Within PBE, the (10-10) surface plane of aluminium nitride (13.5-Å-thick slab) is found to have an electron affinity (EA) of 2.89 eV. When AlN (P63mc) is measured, the electron affinity is 1.9 eV. Within PBE, the (110) surface plane of zincblende zinc monosulfide (11.4-Å-thick slab) is found to have an electron affinity (EA) of 3.56 eV. Experimentally, the (110) surface of ZnS (F-43m) has an electron affinity of 3.8 eV ((110) face, photoemission ionisation energy minus band gap). Within PW91, the (010) surface plane of yttrium scandium indium nitride (YScInN3) (Imm2, orthorhombic) (9.5-Å-thick slab) is found to have an electron affinity (EA) of 2.49 eV. The (11-20) surface plane of Ga3PAsSb (P3m1, trigonal) (4.1-Å-thick slab) was studied in HSEsol, where its electron affinity (EA) equals 3.57 eV. The (001) surface of KSbSe2 (P2/c) (18.8 Å film) was studied in PBE, where its electron affinity (EA) equals 3.62 eV. Within HSE06@PBE, the (100) surface plane of zinc metasilicate (C2/m, monoclinic) (5.9-Å-thick slab) is found to have an electron affinity (EA) of 3.83 eV. Within WC, a (100) film of YPO4 (about 10 Å thick, with Se for the outermost O) is found to have an electron affinity (EA) of 2.69 eV. A sheet of In2TeSe was studied in PBE+D4 (remark: doubtful), where its electron affinity (EA) equals 4.27 eV. The (110) surface plane of cubic cadmium monosulfide (F-43m, cubic) (12.6-Å-thick slab) was studied in rSCAN, where its electron affinity (EA) equals 4.47 eV. Experimentally, CdS (P63mc) has an electron affinity of 4.8 eV (single crystal, photoemission). The (001) surface plane of sodium tetrathioarsenate (P-421c, tetragonal) (10.8-Å-thick slab) was studied in rev-vdW-DF2, where its electron affinity (EA) equals 4.39 eV. Within LDA, a 2D slab of monoclinic indium(II) selenide (C2/m, monoclinic) (4 layers thick) is found to have an electron affinity (EA) of 4.55 eV. As measured, InSe (layered, R3m) has an electron affinity of 4.45 eV (few layers). The (010) surface plane of ordered In0.25Ga0.25Al0.5N (Cm, monoclinic) (4.8-Å-thick slab) was studied in PBEsol, where its electron affinity (EA) equals 4.25 eV. The (11-20) surface of MgCdSTe (R3m) (6.5 Å film) was studied in RPBE+D3, where its electron affinity (EA) equals 3.56 eV. The (001) surface of KNaTe (Pnma) (14.1 Å film) was studied in BLYP, where its electron affinity (EA) equals 1.01 eV. Within HSE06@PBE, the (100) surface of HInO2 (Pmn21) (13.3 Å film) is found to have an electron affinity (EA) of 4.70 eV. The (100) surface of BaCdPF (P4/nmm) (8.7 Å film) was studied in r²SCAN+D3(BJ), where its electron affinity (EA) equals 2.27 eV. The (001) surface plane of scheelite-type zirconium orthogermanate (13.2-Å-thick slab) was studied in optB88-vdW, where its electron affinity (EA) equals 3.85 eV. The (010) surface plane of ditantalum pentoxide (Cmmm, orthorhombic) (19.7-Å-thick slab) was studied in PBE, where its electron affinity (EA) equals 4.66 eV. When Ta2O5 (phase not stated) is measured, the electron affinity is 3.3 eV. Within PBEsol, the (100) surface plane of ordered InP0.4As0.4Sb0.2 (I-4m2, tetragonal) (8.6-Å-thick slab) is found to have an electron affinity (EA) of 4.07 eV. Within revPBE, the (100) surface of Ag2BrI (C2/m) (19.2 Å film) (remark: doubtful: the cells may differ in a second way, such as a distortion that only some of them made, so their differences needn't come from the stated change) is found to have an electron affinity (EA) of 3.79 eV. The (11-20) surface of wurtzite ZnTe (P63mc) (8.6 Å film) was studied in BLYP, where its electron affinity (EA) equals 2.63 eV. Measurements on ZnTe (zincblende, F-43m) find an electron affinity of 3.53 eV (300 K). The (11-20) surface plane of SnPb4Se4Te (R3m, rhombohedral) (6.5-Å-thick slab) was studied in HSE06, where its electron affinity (EA) equals 3.85 eV. A sheet of W2Mo2S5Se3 was studied in LDA (remark: doubtful), where its electron affinity (EA) equals 3.99 eV. The (110) surface plane of rocksalt calcium monosulfide (Fm-3m, cubic) (10.0-Å-thick slab) was studied in AM05 (remark: doubtful), where its electron affinity (EA) equals 2.85 eV. Within PBE+D3(BJ), a sheet of BiSb3Se2Te4 (Cm) (2 layers) is found to have an electron affinity (EA) of 4.44 eV. Within r²SCAN+rVV10, a sheet of 4H-CdI2 (P63mc) (1 layer) is found to have an electron affinity (EA) of 3.75 eV. Within HSE06, the (110) surface plane of chalcopyrite copper aluminium ditelluride (10.8-Å-thick slab) is found to have an electron affinity (EA) of 3.98 eV. The (010) surface of Pb2SeTe (Pmc21) (15.0 Å film) was studied in PBE, where its electron affinity (EA) equals 3.16 eV. The (0001) surface plane of corundum-type diindium trioxide (R-3c, rhombohedral) (4.8-Å-thick slab) was studied in LDA, where its electron affinity (EA) equals 4.72 eV. Measurements on In2O3 (Ia-3) find an electron affinity of 4.5 eV. Within HSEsol, a 2D slab of Zn2PI (remark: doubtful) is found to have an electron affinity (EA) of 3.01 eV. A neutral sulfur-on-selenium antisite in a sheet of ordered SnSe0.5S1.5 (periodic cell with 36 atoms) was studied in HSE06, where its electron affinity (EA) equals 5.10 eV. A 2D slab of ordered PtS0.25Se1.75 was studied in HSE06 (remark: doubtful), where its electron affinity (EA) equals 4.11 eV.